{"compound": "Fe4N", "space_group": "Pm-3m", "system": "+1% uniaxial strain along [001]", "observed": "unstrained Fe4N (Pm-3m): saturation moment per atom 1.8 μB (approximate, magnetometer)", "method": "rSCAN", "magnetic moment [μB/atom]": 2.17}
{"compound": "monoclinic TiMoN2", "space_group": "Cc", "method": "PET-OMat-S (machine-learned potential)", "bulk modulus [GPa]": 269}
{"compound": "Ba2TaTiO6", "space_group": "Fm-3m", "method": "RPBE", "density of states within about 0.2 eV of the Fermi level [states/eV per atom]": 0.242}
{"compound": "tetragonal erbium orthotantalate", "space_group": "I-4m2", "method": "DFT (PBEsol)", "formation energy [eV/atom]": -3.14}
{"compound": "hexagonal pentatantalum trisilicide", "space_group": "P63/mcm", "observed": "Ta5Si3 (I4/mcm): volume 15.44 Å³/atom (diffraction)", "method": "DFT (PBEsol)", "volume [Å³/atom]": 15.8}
{"compound": "W2Mo2Se7Te", "space_group": "Pm", "system": "+2% biaxial strain in the (001) plane, other dimensions held", "method": "PBE+D3(BJ)", "energy relative to the unstrained cell [meV/atom]": 10.45, "mean in-plane stress, positive in tension [GPa]": 4.059}
{"compound": "VTiNbO6", "space_group": "Cm", "method": "DFT (PBE)", "magnetic moment [μB/atom]": 0.22}
{"compound": "trigonal gallium sesquioxide", "space_group": "P-3m1", "observed": "Ga2O3 (C2/m): shear modulus 79.9 GPa (single crystal, resonant ultrasound spectroscopy); Ga2O3 (β, C2/m): Young's modulus 228 GPa (single crystal)", "method": "DFT (PBE)", "shear modulus (Hill average) [GPa]": 14.48, "Young's modulus (Hill average) [GPa]": 39.70, "elastic constant C11 [GPa]": 227.0, "elastic constant C12 [GPa]": 187.1, "elastic constant C13 [GPa]": 6.99}